Calculations on Heusler ErPd2Sn with PBEsol+SOC yield a magnetic moment per atom of 0.62 Bohr magnetons per atom. Calculations on In substituting for Ge (next to 2 Ge and 2 Si) in GeSi2 in Fmmm (1 in 12) with r2SCAN+rVV10 yield a calculated energy of the lowest unoccupied state relative to the highest occupied state of 0.000 eV. With r2SCAN+SOC, we obtain for the point defect Sn_{Si} in anticotunnite Mg2Si (1 in 16) an average DOS within approximately ±0.4 eV of the Fermi level of 0.174 states/eV per atom. Calculations on the (11-20) surface of Na2SrO2 in P-3m1 (11.2 Å film) with rev-vdW-DF2 yield an EA of 2.11 eV. With TM, we obtain for tetragonal Hf3Sc3Ru4Ga2 in I4/mmm, tetragonal a calculated bandgap of 0.00 eV. Calculations on the neutral point defect H_{i} in cubic Ca6ZrSe8 in Fm-3m, cubic (30-atom cell, from the pure elements) with vdW-DF-cx (remark: doubtful: it includes the strain energy of another functional's geometry) yield an E_f of 1.66 eV. Calculations on a slab model of the (110) surface of HfTiMnRh (about 9 Å thick, with Cu for the outermost Mn) with HSE06 yield an average DOS within approximately ±0.2 eV of the Fermi level of 0.480 states/eV per atom. With PBEsol, we obtain for a slab model of the (100) surface of CoSe2 (about 9 Å thick) a work function φ of 5.13 eV. In experiments on undoped WO3 (phase not stated), the band gap is 2.8 eV (orthorhombic). Calculations on P substituting for O (next to 1 W) in WO3 in P63/mcm (1 in 18) with PBEsol (remark: doubtful: the cell isn't fully relaxed) yield a calculated maximum gap around the Fermi energy of 0.344 eV and a calculated energy of the lowest unoccupied state relative to the highest occupied state of 0.000 eV. Calculations on Ir5Pd in P4/mmm with r²SCAN yield an average DOS within approximately ±0.4 eV of the Fermi level of 1.038 states/eV per atom. Calculations on the point defect Ni_{Ir} in cubic IrPt3 in Pm-3m, cubic (1 in 8) with PBEsol yield an average DOS within approximately ±0.4 eV of the Fermi level of 1.441 states/eV per atom. With r²SCAN, we obtain for a neutral P interstitial in In6PAs3Sb2 in P-4m2 (24-atom cell, from the pure elements) an E_f of 2.25 eV. Calculations on monoclinic BaSr3Cu2As2O2 in Pm, monoclinic with SOGGA11 yield a direction-averaged hole mass mh (harmonic mean) of 0.315 m₀ and a ΔE_mix vs. P21/m Ba2CuAsO and P21/m Sr2CuAsO of 9.559 meV/atom. Calculations on tetragonal Au3In4Sn2 in I-4m2, tetragonal with r²SCAN (remark: doubtful) yield an average DOS within approximately ±0.2 eV of the Fermi level of 0.302 states/eV per atom. Calculations on the neutral point defect v_{Zr} (15-fold site) in orthorhombic Zr3ZnN in Cmcm, orthorhombic (30-atom cell, from the pure elements) with HSE06 (remark: doubtful: it includes the strain energy of another functional's geometry) yield an E_f of 3.55 eV. With HSE06, we obtain for the neutral point defect K_{Au} in rhombohedral K3Au3As2 in R-3m, rhombohedral (32-atom cell, from the pure elements) (remark: doubtful: it includes the strain energy of another functional's geometry) an E_f of 1.32 eV. With LDA, we obtain for the point defect I_{Cl} in a sheet of OsO2Cl2 (1 in 8) (remark: doubtful) a work function φ of 7.07 eV. Calculations on rhombohedral BiSbSeTe2 in R-3m, rhombohedral with r2SCAN+D3(BJ) yield an electron effective mass of 0.10 m₀. With r2SCAN+D3(BJ)-ATM, we obtain for SrIn5 in F-43m an average DOS within approximately ±0.4 eV of the Fermi level of 0.517 states/eV per atom. In the lab, ZrS2 (P-3m1) shows an ionisation energy of 6.9 eV (single crystal, (001) face, photoemission threshold). With r2SCAN+D3(BJ)-ATM, we obtain for a 2D sheet of rhombohedral ZrS2 in R-3m, rhombohedral (2 layers) an ionization potential of 6.78 eV. When bulk In2O3 (Ia-3) is measured, the band gap is 2.7 eV. Calculations on the corundum-type In2O3(11-20) surface (11.0 Å film) with HISS yield a calculated min. direct gap of 2.865 eV. Calculations on the (100) surface of BeZnGe2As4 in I-4 (8.3 Å film) with PBEsol yield an EA of 4.69 eV. With PBEsol, we obtain for orthorhombic Cs4CdHgTe4 in I222, orthorhombic a ΔE_mix vs. Ibam Cs2CdTe2 and Ibam Cs2HgTe2 of 0.513 meV/atom. With HSE06, we obtain for monoclinic In8Ga4B4As15N in Cm, monoclinic a calculated energy of the lowest unoccupied state relative to the highest occupied state of 0.056 eV. With r2SCAN+D3(BJ), we obtain for the point defect C_{N} (next to 1 Ge and 3 Sc) in tetragonal Sc6ZnGeN8 in P-42m, tetragonal (1 in 16) a net spin magnetisation per cell of 1 Bohr magnetons and a maximum local spin moment of 0.496 Bohr magnetons. Calculations on a neutral Pd vacancy (11-fold site) in SrPd6Sb4 in P-6m2 (33-atom cell) with r²SCAN yield an average DOS within approximately ±0.4 eV of the Fermi level of 0.449 states/eV per atom. Calculations on tetragonal LaPd4Al2 in I4/mmm, tetragonal with HSE06 yield an average DOS within approximately ±0.4 eV of the Fermi level of 0.348 states/eV per atom. Calculations on the point defect Cd_{In} in rhombohedral ordered PdIn0.75Al0.25 in R3, rhombohedral (1 in 12) with r²SCAN yield an average DOS within approximately ±0.4 eV of the Fermi level of 0.332 states/eV per atom. Calculations on the point defect Co_{Rh} in cubic Ti5Rh3 in Im-3m, cubic (1 in 12) with r²SCAN yield a unit-cell edge length a of 6.191 Å, an average distance from the impurity site to the 8 nearest atoms of 2.642 Å and a ΔV/V (per-atom volumes) of -0.700 %. With r²SCAN, we obtain for monoclinic Ba2Zr3O8 in C2/m, monoclinic a cell volume per atom of 16.7 Å3/atom. Calculations on the orthorhombic Sc2Co2Si(100) surface in Immm, orthorhombic (3.8 Å film) with r²SCAN yield an average nearest-neighbor distance ⟨dNN⟩ of 2.319 Å, a geometric slab thickness excluding atomic radii of 2.303 Å and a minimum nearest-neighbour distance of 2.155 Å. With vdW-DF-cx, we obtain for the (110) surface of inverse Heusler Mn2CoGe in F-43m (4.0 Å film) (remark: doubtful: the run may have ended in a false, metastable or unconverged electronic or spin state) an electron spin polarization in an energy window around EF of -37.60 %.